Simulation summary

tetragonal PbTiO3 in P4mm, +0.8% uniaxial strain parallel to [001]
functional: revPBE
volume per atom: 14.8 Å^3/atom
experimental value: unstrained PbTiO3 (P4mm): volume = 12.68 Å³/atom (298 K, diffraction)

Ni5AgSn2 in Amm2, P = 5 GPa
functional: MACE-MPA-0 (machine-learned potential)
volume per atom: 13.4 Å^3/atom

RbNbS3 in Amm2
functional: PBEsol
volume per atom: 23.6 Å^3/atom

Sr2ZrTiO6 in P4/mmm
functional: AM05
volume per atom: 13.1 Å^3/atom

Li2Mg4CoAu in R-3m, -1.2% uniaxial strain parallel to [0001]
functional: MACE-MPA-0 (machine-learned potential)
volume per atom: 16.8 Å^3/atom

ordered Hf0.2Zr0.8O2 in R-3m, P = 10 GPa
functional: MACE-MPA-0 (machine-learned potential)
volume per atom: 10.9 Å^3/atom

Pd2PtNi5 in Cmmm
functional: PBEsol
volume per atom: 12.2 Å^3/atom

PtPd2NiGe4 in Pm, under biaxial strain of -0.75% in the (001) plane
functional: PET-OMat-S (machine-learned potential)
volume per atom: 15.9 Å^3/atom

NbW in P3m1
functional: r²SCAN
volume per atom: 17.4 Å^3/atom

ordered Ba0.5Ca0.5TiO3 in Fm-3m, under biaxial strain of -1.5% in the (111) plane
functional: PBEsol
volume per atom: 11.8 Å^3/atom

Al2NP in P3m1, +1.2% uniaxial strain along [1-100]
functional: PW91
volume per atom: 15.6 Å^3/atom

InBP2 in P3m1
functional: LDA
volume per atom: 17.4 Å^3/atom

SnGeSi3 in R3m
functional: MACE-MPA-0 (machine-learned potential)
volume per atom: 23.8 Å^3/atom

Co2Cu3 in R-3m
functional: MEAM (force field)
volume per atom: 11.6 Å^3/atom

CrFePtNi in Pmm2, under biaxial strain of +0.75% in the (100) plane
functional: PBEsol
volume per atom: 12.3 Å^3/atom

GeTiO4 in P-3m1, P-3m1-type order, 25% pairs of dissimilar atoms
functional: PBEsol
volume per atom: 22.5 Å^3/atom

delafossite CuRhO2, under biaxial strain of +1.2% in the (0001) plane
functional: PBE
volume per atom: 12.2 Å^3/atom
experimental value: unstrained CuRhO2 (R-3m): volume = 11.71 Å³/atom (diffraction)

BeHgF3 in Pm-3m
functional: PBEsol
volume per atom: 10.5 Å^3/atom

cinnabar-type HgSe
functional: SevenNet-l3i5+D3(BJ) (machine-learned potential)
volume per atom: 26.1 Å^3/atom
experimental value: HgSe (F-43m): volume = 28.15 Å³/atom (diffraction)

Ta2NbWO8 in Imm2, under biaxial strain of -1.6% in the (001) plane
functional: PBEsol
volume per atom: 11.4 Å^3/atom

ordered SnS0.5Se0.5 in Pmn21
functional: LDA
volume per atom: 24.4 Å^3/atom

Mn2Ir3Ni3 in P4mm
functional: r²SCAN
volume per atom: 12.6 Å^3/atom

orthorhombic ZnGeN2 in Pna21, +1.2% biaxial strain in the (001) plane
functional: PBE
volume per atom: 12.0 Å^3/atom
experimental value: unstrained ZnGeN2 (Pna21): volume = 11.40 Å³/atom (diffraction)

TaNb2W3 in C2/m
functional: r²SCAN
volume per atom: 16.8 Å^3/atom